Compound	Space group	System	Theory	Remark	Result	observed
cuprite (cuprous oxide)	-	+2.4% biaxial strain parallel to (110)	HSE06	-	computed electronic band gap 1.8 eV	unstrained Cu2O (Pn-3m): band gap = 2.1 eV (298 K)
T1-phase sodium niobate	-	-	PBEsol	-	atomic volume 12 Å³/atom	NaNbO3 (Pbcm): volume = 11.89 Å³/atom (diffraction)
Sn3SiO8	P2, No. 3	uniaxially strained by +3% along [100]	PBE	doubtful	directionally averaged hole effective mass (harmonic mean) 2.162 m0	-
Li4CuAsF3	P6/mmm, No. 191	uniaxially strained by +2.25% along [0001]	PBEsol	doubtful: the cell may not be fully relaxed	atomic volume 13 Å³/atom	-
AlB2N3	Amm2	-	vdW-DF-cx	-	computed electronic band gap 2.5 eV	-
Cs3Na2Br5	I4/mmm	-	PET-MAD-S 1.6 (machine-learned potential)	-	ΔH_f -1.9 eV per atom	-
Nb2VN3	P-3m1, No. 164	under 1.5 GPa pressure	LAK	-	electronic density of states near the Fermi level (within about 0.2 eV) 0.584 states/eV per atom	-
Ti2PbSnO6	R-3	-	SevenNet-l3i5 (machine-learned potential)	-	single-crystal elastic constant C44 18.91 GPa; isotropic Poisson ratio (VRH) 0.327; aggregate compressional wave velocity V_P 4.691 km s⁻¹; v_t (polycrystal) 2.378 km s⁻¹; Debye temperature (elastic) 316.4 K	-
SrZrIn3Sn3	P4mm	-	PBE	-	atomic volume 26 Å³/atom	-
TiMo	Cmmm, No. 65	applied [100]–[010] shear of +1.2%	AM05	-	electronic density of states near the Fermi level (within about 0.2 eV) 1.163 states/eV per atom; average v_F 4.560 10⁵ m/s; strain energy 0.345 meV per atom; shear stress σ_s 0.631 GPa	-
SnS	Fm-3m	on the lattice of PbS	PBE	-	aggregate compressional wave velocity V_P 4.010 km s⁻¹; v_t (polycrystal) 2.413 km s⁻¹; Debye temperature (elastic) 264.4 K	unstrained SnS (Pnma): longitudinal speed of sound = 3715 m/s (ultrasonic pulse echo), transverse speed of sound = 1701 m/s, or 1.701 km/s (ultrasonic pulse echo), Debye temperature = 198 K (from elastic constants, ultrasonic pulse echo)
HfS2 (hafnium disulfide)	-	freestanding sheet	HSE06	-	computed electronic band gap 2.0 eV	-
TiSiO4 (titanium orthosilicate)	I-4, No. 82	-	rigid-ion Morse (force field)	-	K_0 109 GPa	-
Sc2InGaN4	P2/m, No. 10	-	PET-OMat-S (machine-learned potential)	-	atomic volume 12 Å³/atom	-
Ti3Co3GeSi2	P-62m, No. 189	-1.6% biaxial strain parallel to (0001)	PBE	-	atomic volume 13 Å³/atom	-
Ti4SeS7	-	sheet, +0.75% uniaxial strain along a shortest lattice vector	PBEsol	doubtful: the cells may differ in a second way, such as a distortion that only some of them made, so their differences needn't come from the stated change	strain energy -0.003 meV per atom; uniaxial stress (tension positive) 0.486 N/m	-
Cu2InGaO4	P-3m1	-	PBE	-	atomic volume 13 Å³/atom	-
MgGa2GeN4	I-4, No. 82	-	PET-MAD-S 1.6 (machine-learned potential)	without LO-TO splitting	top zone-centre optical mode 711 cm⁻¹	-
Ag2FBr	Amm2	at 8 GPa	PBE	-	electronic density of states near the Fermi level (within about 0.2 eV) 0.040 states/eV per atom	-
CoPtNi2	R-3m	-	PET-OMat-S (machine-learned potential)	-	atomic volume 12 Å³/atom	-
PbZrO3 (lead zirconate)	P4mm, No. 99	-	PBEsol	-	atomic volume 14 Å³/atom	PbZrO3 (Pbam): volume = 14.27 Å³/atom (100 K, diffraction)
NaSr2CBr	P4mm, No. 99	uniaxial strain ∥ [100]: +1.5%, transverse dimensions constant	PBE	-	electronic density of states near the Fermi level (within about 0.2 eV) 0.307 states/eV per atom; strain energy 0.699 meV per atom; tension-positive uniaxial stress 0.586 GPa	-
Y4MnO7	C2/m	-	PBE+U	-	atomic volume 14 Å³/atom	-
PtFe3Mn4O12	P-1	-	PBE+U	-	ΔH_f -1.7 eV per atom	-
CdZn2Te3	P3m1, No. 156	uniaxially strained by +2% along [1-100]	bond-order (force field)	-	atomic volume 30 Å³/atom	-
Mg14AgSb	P-6m2, No. 187	-	PBEsol	-	electronic density of states near the Fermi level (within about 0.4 eV) 0.388 states/eV per atom	-
CsAlSTe	Pmm2, No. 25	-	r2SCAN	-	ΔH_f -1.0 eV per atom	-
Al4AsSb3	R3m, No. 160	-	PBE+SOC	doubtful: the gap is so narrow that the bands may be inverted	conduction-band effective mass 0.10 m0	-
Co2RhNiP2	P-62m	-	PBE	-	atomic volume 12 Å³/atom	-
Sr2OSe	R-3m, No. 166	-	PET-MAD-S 1.6 (machine-learned potential)	-	atomic volume 23 Å³/atom	-
HfSnO4	P-4m2	-	PBEsol	-	lattice parameter along the a axis 3.558 Å; unit-cell parameter c 5.299 Å; density ρ 8.939 g/cm³; average nearest-neighbor distance 2.038 Å	-
YAlO3 (yttrium orthoaluminate)	R-3c, No. 167	-	PBE	-	atomic volume 10 Å³/atom	YAlO3 (P63/mmc): volume = 12.34 Å³/atom (diffraction)